Calculated properties

crystal	symmetry	case	method	remark	result	experimental value
Bi2In2STe5	R3m	-	HSE06 hybrid DFT	-	calculated smallest direct gap 1.118 eV; hole effective mass (harmonic mean over directions) 0.442 m_e	-
face-centered cubic platinum	-	+0.75% (111) biaxial strain	MGGAC	-	average DOS within approximately ±0.2 eV of the Fermi level 1.691 states/eV per atom; ⟨vF⟩ 4.194 10⁵ m/s; free-carrier plasma energy averaged over all directions 8.591 eV; unscreened plasma energy in the basal plane 8.442 eV; intraband plasma energy for polarisation parallel to the c axis 8.882 eV; orientation-averaged ρλ product 3.959 10⁻¹⁶ Ω m²	unstrained Pt (Fm-3m): plasma energy = 5.15 eV (Drude fit by eye to infrared optical constants), plasma energy = 6.6 eV (300 K, infrared Drude fit)
ordered ZnSe0.75Te0.25	I-42m	-	Stillinger-Weber (force field)	-	modulus of rigidity (Hill average) 32.97 GPa; VRH-averaged elastic modulus E 85.84 GPa; single-crystal elastic constant C11 106.7 GPa; single-crystal elastic constant C12 54.94 GPa; single-crystal elastic constant C13 55.07 GPa; single-crystal elastic constant C33 106.1 GPa	-
TaTi2AlB	P4/mmm	-	HSEsol	without LO-TO splitting	highest Γ-point phonon frequency 771 cm-1	-
ZrAuGe2	P4/mmm	-	r2SCAN meta-GGA	-	ΔHf -0.4 eV/atom	-
Ta2Al3Si	Fmmm	-	HSE06 hybrid DFT	-	calculated Eg 0.0 eV	-
YScPt	P4/nmm	-	HSE06 hybrid DFT	without LO-TO splitting	highest Γ-point phonon frequency 252 cm-1	-
NaInSeTe	R3m	-	PET-OMat-S (machine-learned potential)	-	single-crystal elastic constant C44 3.46 GPa; ν (Hill average) 0.361; vL (polycrystal) 2.648 km s⁻¹; vt (polycrystal) 1.235 km s⁻¹; θD from elastic constants 124.9 K	-
Sr2MgSb2	Cmc2_1	-2.4% [001] uniaxial strain, lateral dimensions fixed	PET-MAD-S 1.6 (machine-learned potential)	-	minimum optical phonon frequency ω_min at the Γ point (imaginary modes negative) 62.23 cm-1	-
Si6CSn2Ge3	C2	-	r2SCAN meta-GGA	-	shortest center-to-vertex distance in the Ge coordination polyhedron 2.350 Å; maximum distance from Ge to its first-shell neighbors 2.526 Å	-
D019 WCo3	P6_3/mmc	-1% (0001) biaxial strain	HSE06 hybrid DFT	-	magnetic moment 0.6 μB/atom	-
Ba2Rh2Al	R-3m	-	r2SCAN meta-GGA	-	ΔHf -0.5 eV/atom	-
ordered Ge0.5Si0.5C	P-6m2	-1% strain applied along the [11-20] axis	r2SCAN+rVV10	-	calculated Eg 1.8 eV	-
KInSe	Cmcm	-	BEEF-vdW	-	ΔHf -0.8 eV/atom	-
W2C3	P6_3/mmc	-	HSE06+D3(BJ)	-	average DOS within approximately ±0.2 eV of the Fermi level 0.123 states/eV per atom	-
rutile-type zirconia	-	at a pressure of 6 GPa	r2SCAN meta-GGA	without LO-TO splitting	highest Γ-point phonon frequency 810 cm-1	ZrO2 (monoclinic, P21/c) at ambient pressure: highest zone-centre phonon = 757 cm⁻¹ (highest Raman-active mode, Raman spectroscopy)
HgPb2Cl4	C2/m	-	DFT (PBEsol)	-	mean atomic volume 34 A^3/atom	-
ScInW2O8	P-3m1	at a pressure of 4 GPa	r2SCAN meta-GGA	-	mean atomic volume 17 A^3/atom	-
MgYSn2	I4/mmm	-	HSE06 hybrid DFT	-	average DOS within approximately ±0.2 eV of the Fermi level 0.396 states/eV per atom; ⟨vF⟩ 7.823 10⁵ m/s	-
TiNb2Pt	Ama2	-	optB88-vdW	-	mean atomic volume 17 A^3/atom	-
Ca2AuMg	P4/mmm	-	r2SCAN+SOC	-	ΔHf -0.4 eV/atom	-
BaSrGe2O6	Fm-3m	-	DFT (PBEsol)	-	ΔHf -2.3 eV/atom	-
GePb2C2Sn	I-4m2	-	PET-OMat-S (machine-learned potential)	-	minimum optical phonon frequency ω_min at the Γ point (imaginary modes negative) 39.72 cm-1	-
YAg2Zn2	I4/mmm	-2.4% biaxial strain in the (110) plane	r2SCAN meta-GGA	-	length of lattice vector a 4.097 Å; c 11.14 Å; D_calc 7.740 g cm⁻³; ⟨dNN⟩ 2.605 Å; shortest center-to-vertex distance in the Ag coordination polyhedron 2.596 Å; maximum distance from Ag to its first-shell neighbors 2.963 Å	-